First-principles data

| compound | symmetry | case | method | remark | result | experiment |
|---|---|---|---|---|---|---|
| cesium thallium iodide (CsTlI2) | P-3m1 | (10-10) surface plane, 13.5 Å thick film | GGA-PBE | - | average nearest-neighbor distance ⟨d_NN⟩ 3.551 angstrom; z_max − z_min of the slab's atomic positions 11.26 angstrom; closest atom–atom distance 3.370 angstrom | - |
| RhO2 | P42/mnm | (100) surface, 6.7 Å film | SevenNet-l3i5 (machine-learned potential) | - | surface energy per unit area 1.5 J/m2 | - |
| CsRb3 intermetallic | Fm-3m | (110) surface plane, 8.0 Å thick film | revPBE | doubtful: it includes the strain energy of another functional's geometry | surface energy per unit area 0.1 J/m2 | - |
| Al3As2Sb | I-4m2 | - | HSE | - | calculated bandgap energy 1.9 eV | - |
| HgCd3S2Se2 | P3m1 | Ga_Cd (next to 4 Se), site fraction 1/12 | GGA-PBEsol | - | unit-cell parameter a 4.225 angstrom; lattice constant c 13.77 angstrom; average bond length at the dopant site (4 nearest neighbors) 2.479 angstrom; volume change per atom -0.316 % | - |
| Cd6Hg2MgZnSe10 | P1 | - | PET-OMat-S (machine-learned potential) | - | average volume per atom 29 Å3/atom | - |
| SnSO4 (tin(II) sulfate) | - | atomically thin sheet | GGA-PBEsol | - | ionization potential 8.1 eV | - |
| ZrCuSiAs(100) surface | P4/nmm | 3.7 Å thick film | DFT-LDA | - | work function 4.8 eV | - |
| CdZnCl4 | C2/m | sheet, 1 layer | DFT-LDA | - | calculated direct gap E_g,dir 4.023 eV | - |
| lead tin sulfide (PbSnS2) | Amm2 | atomically thin sheet, 2L | rVV10 | - | cleavage energy 0.6 J/m2 | - |
| Sb2SeTe2 | R3m | atomically thin sheet, 2L | PBEsol+D3(BJ) | - | calculated bandgap energy 0.3 eV | bulk Sb2SeTe2 (R-3m): band gap = 0.34 eV (296 K, optical transmission) |
| Sb2Se3 (diantimony triselenide) | Pnma | atomically thin sheet, 2L | HSE06@PBE | - | calculated direct gap E_g,dir 1.332 eV | bulk Sb2Se3 (orthorhombic, Pnma): smallest direct gap = 1.17 eV (298 K) |
| In5AlN2Sb4 | Pm | Cu_i^0, relative to the pure elements, supercell of 24 atoms | MACE-MPA-0 (machine-learned potential) | - | energy of formation 0.5 eV | - |
| 4H-niobium(IV) selenide | P-6m2 | V_Se^0 (site 3 of 4), 36-site supercell, μ_Se at the Se-rich limit | PBE+D3(BJ) | - | energy of formation 2.8 eV | - |
| tin germanide (SnGe4) | Cm | Sb_Sn (site 2 of 2), site fraction 1/6 | GGA-PBEsol | - | ΔE_sub 0.6 eV | - |
| hafnium titanium nitride (HfTiN2) | P4/mmm | - | GGA-PBE | doubtful: it includes the strain energy of another functional's geometry | ΔH_f -1.8 eV/atom | - |
| Li3Ag intermetallic | P6_3/mmc | (0001) surface plane, 11.6 Å thick film | WC | - | surface energy per unit area 0.8 J/m2 | - |
| CoNi2Cu2 intermetallic | I4/mmm | (110) surface plane, 3.5 Å thick film | GGA-PBEsol | - | work function 4.9 eV | - |
| tantalum vanadium sulfide (TaVS4) | P-6m2 | Cr_Ta, site fraction 1/4 | PBE+D3(BJ) | - | unit-cell parameter a 3.205 angstrom; lattice constant c 11.75 angstrom; average bond length at the dopant site (6 nearest neighbors) 2.358 angstrom; volume change per atom -2.085 % | - |
| gallium aluminum arsenide (Ga3AlAs4) | P1 | As_Ga^0 (site 2 of 3), +1% biaxial strain in the (001) plane (cubic {311}), 32-atom supercell | GGA-PBEsol | - | average outward relaxation of the first-neighbor shell around the defect 0.132 angstrom; largest atomic shift in the host crystal 0.180 angstrom | - |
| In4SbAs3 | P-43m | - | GGA-PBEsol | - | K_0 51 GPa | - |
| scandium indium nitride (Sc3In2N5) | C2/m | - | GGA-PBEsol | - | calculated direct gap E_g,dir 1.466 eV | - |
| lead zinc oxide (PbZnO2) | P4mm | atomically thin sheet, 2L | r2SCAN+rVV10 | doubtful | electron affinity 2.9 eV | - |
| L11 NiCu(10-10) surface | R-3m | 4.3 Å thick film | r²SCAN | - | surface energy per unit area 2.2 J/m2 | - |
| calcite-type AlBO3 | R-3c | Ge substituting for B, 1 in 8 | SCAN | - | net spin magnetic moment per cell 1 Bohr magnetons; largest local spin magnetic moment μ_spin 0.405 Bohr magnetons | - |
| Nb2S3Se | P-6m2 | V_S^0 (site 2 of 3), simulation box of 36 atoms | PBE+D3(BJ) | - | average outward relaxation of the first-neighbor shell around the defect 0.195 angstrom; largest atomic shift in the host crystal 0.553 angstrom | - |
| Cd2Zn3S3Te2 | R3m | - | Stillinger-Weber (force field) | without LO-TO splitting | highest Γ-point phonon frequency 437 cm⁻¹ | - |
| orthorhombic perovskite strontium zirconium trioxide(100) surface | Pnma | 11.6 Å thick film | optB88-vdW | - | ionization potential 5.9 eV | - |
| titanium tungsten silicide (TiWSi4) | F222 | (110) surface plane, 4.0 Å thick film | GGA-PBE | - | N(E) within ~0.2 eV of E_F 0.580 states/eV per atom | - |
| In2GaSb2As | Cm | Al_Ga, site fraction 1/6 | DFT-LDA | doubtful: it includes the strain energy of another functional's geometry | ΔE_sub -0.2 eV | - |
| Si3Ge2Sn | P3m1 | - | DFT-LDA | doubtful | N(E) within ~0.2 eV of E_F 0.064 states/eV per atom | - |
| tungsten molybdenum nitride (WMoN2) | P3m1 | V_N^0 (next to 1 Mo and 3 W), relative to the pure elements, supercell of 36 atoms | DFT-LDA | - | energy of formation 1.8 eV | - |